DFT results

CrSi (chromium monosilicide) in P213, No. 198 by PBEsol => formation energy from the elements -0.4 eV per atom [measured: formation enthalpy = -15 kcal/mol (298 K)]
KH3Se2O6 (potassium trihydrogen selenite) in Pbcn, No. 60 by vdW-DF2 => cell parameter a 16.272 Å, cell length b 6.391 Å, lattice parameter c 6.500 Å
L21 GaVNi2 by HSEsol => cell parameter a 5.704 Å [measured: a = 5.806 Å (diffraction)]
perovskite lanthanum rhodate, on the r2SCAN structure by LC-ωPBE => theoretical minimum direct band gap 7.71 eV [measured: band gap = 1.35 eV]